Calculated properties

At the HISS level, Ti2Se (P63/mmc) (on the lattice of Zr2Se) (remark: without LO-TO splitting) shows a highest optical phonon frequency at Γ of 249 cm⁻¹. According to MACE-MPA-0 (machine-learned potential), CdHg2SnTe4 (I-4) (on the lattice of CdHg2ZnTe4) (remark: without LO-TO splitting) has a highest optical phonon frequency at Γ of 154 cm⁻¹. At the SOGGA11 level, AgIn2AsS2 (I-4m2) (remark: without LO-TO splitting) shows a highest optical phonon frequency at Γ of 271 cm⁻¹. At the MACE-MPA-0 (machine-learned potential) level, In5PBi2Sb2 (R3m) (remark: without LO-TO splitting) shows a highest optical phonon frequency at Γ of 266 cm⁻¹. At the GGA-PBEsol level, Pb2CdS2Se (P3m1) (remark: without LO-TO splitting) shows a highest optical phonon frequency at Γ of 234 cm⁻¹. At the r²SCAN level, calcium pyrotantalate (Ca2Ta2O7) (P-1) (remark: without LO-TO splitting) shows a highest optical phonon frequency at Γ of 884 cm⁻¹. According to r²SCAN, the chromium nitride Cr4N (Cmmm) (remark: without LO-TO splitting) has a highest optical phonon frequency at Γ of 623 cm⁻¹. At the GFN1-xTB (tight binding) level, ordered PbSe0.5Te0.5 (R-3m) (biaxially strained by +3% in the (0001) plane, cell otherwise fixed) (remark: without LO-TO splitting) shows a highest optical phonon frequency at Γ of 173 cm⁻¹. According to rVV10, ordered In0.25Ga0.75Te0.75S0.25 (P3m1) (under an applied pressure of 1 GPa) (remark: without LO-TO splitting) has a highest optical phonon frequency at Γ of 275 cm⁻¹. At the r²SCAN level, the zirconium platinum iridium silicide Zr2PtIrSi2 (Pmn2_1) (remark: without LO-TO splitting) shows a highest optical phonon frequency at Γ of 389 cm⁻¹. At the SevenNet-l3i5+D3(BJ) (machine-learned potential) level, ordered Hg0.4Zn0.6Se0.8Te0.2 (R3m) (biaxial ε∥ = +1%, (0001) plane) (remark: without LO-TO splitting) shows a highest optical phonon frequency at Γ of 212 cm⁻¹. At the GGA-PBEsol level, BAl3N2As2 (Cm) (remark: without LO-TO splitting) shows a highest optical phonon frequency at Γ of 795 cm⁻¹. According to HSE06, GeZr3C3Sn (Amm2) (remark: without LO-TO splitting) has a highest optical phonon frequency at Γ of 586 cm⁻¹. At the GGA-PBEsol level, the Mn-Pt-Cu compound MnPtCu2 (I4/mmm) (+3% axial strain in the [110] direction) (remark: without LO-TO splitting) shows a highest optical phonon frequency at Γ of 245 cm⁻¹. According to PET-OMat-S (machine-learned potential), the Ti-Ag-Al compound Ti2AgAl3 (P3m1) (remark: without LO-TO splitting) has a highest optical phonon frequency at Γ of 296 cm⁻¹. According to MACE-MPA-0+D3(BJ) (machine-learned potential), Ca3Sb2S4Te2 (R-3m) (biaxial ε∥ = +0.75%, (0001) plane) (remark: without LO-TO splitting) has a highest optical phonon frequency at Γ of 295 cm⁻¹. At the r²SCAN level, KCoS2 (R3m) (remark: without LO-TO splitting) shows a highest optical phonon frequency at Γ of 348 cm⁻¹. According to GGA-PBEsol, ordered Hf0.5Zr0.5GeO4 (I-4m2) (biaxial ε∥ = -3%, (100) plane) (remark: without LO-TO splitting) has a highest optical phonon frequency at Γ of 962 cm⁻¹. At the r²SCAN level, PbHg4SeTe4 (R3m) (with the lattice vectors of CdHg4SeTe4) (remark: without LO-TO splitting) shows a highest optical phonon frequency at Γ of 155 cm⁻¹. According to GFN1-xTB (tight binding), NaAg4Br5 (I4/mmm) (+1.6% biaxial strain in the (001) plane, other dimensions held) (remark: without LO-TO splitting) has a highest optical phonon frequency at Γ of 165 cm⁻¹. According to WC, CaNiGe (P4/nmm) (remark: without LO-TO splitting) has a highest optical phonon frequency at Γ of 245 cm⁻¹. According to GGA-PBEsol, lithium niobite (LiNbO2) (P6_3/mmc) (remark: without LO-TO splitting) has a highest optical phonon frequency at Γ of 706 cm⁻¹. Experimentally, KTaO3 (Pm-3m) has a highest zone-centre phonon of 546 cm⁻¹ (single crystal, 300 K, hyper-Raman scattering). According to r²SCAN, cubic potassium tantalate (P4mm starting geometry) (remark: doubtful: the cell's symmetry or starting geometry may have kept it from a lower structure; without LO-TO splitting) has a highest optical phonon frequency at Γ of 531 cm⁻¹. According to PBEsol+U, the nickel tin fluoride NiSnF6 (R-3) (under an applied pressure of 5 GPa) (remark: without LO-TO splitting) has a highest optical phonon frequency at Γ of 577 cm⁻¹. At the r²SCAN level, the Ta-Pt compound TaPt2 (I4/mmm) (remark: without LO-TO splitting) shows a highest optical phonon frequency at Γ of 179 cm⁻¹. According to GGA-PBEsol, Ag2HgSnS4 (I-42m) (remark: without LO-TO splitting) has a highest optical phonon frequency at Γ of 326 cm⁻¹. According to r²SCAN+D3(BJ), CSbO3 (R-3m) (on the lattice of CBiO3) (remark: without LO-TO splitting) has a highest optical phonon frequency at Γ of 1480 cm⁻¹. At the LDA level, In2SiS (R-3m) (remark: without LO-TO splitting) shows a highest optical phonon frequency at Γ of 247 cm⁻¹. At the PET-MAD-S 1.6 (machine-learned potential) level, the lead cadmium tin selenide PbCdSn2Se4 (P2/m) (remark: without LO-TO splitting) shows a highest optical phonon frequency at Γ of 148 cm⁻¹. At the PET-OMAD-S (machine-learned potential) level, LiPtIn2 (Fm-3m) (remark: without LO-TO splitting) shows a highest optical phonon frequency at Γ of 302 cm⁻¹. At the SevenNet-l3i5 (machine-learned potential) level, the Zr-Pd-Ag compound ZrPdAg2 (I4/mmm) (remark: without LO-TO splitting) shows a highest optical phonon frequency at Γ of 179 cm⁻¹. At the r²SCAN level, InAl2BN4 (P-42m) (at 7.5 GPa) (remark: without LO-TO splitting) shows a highest optical phonon frequency at Γ of 787 cm⁻¹.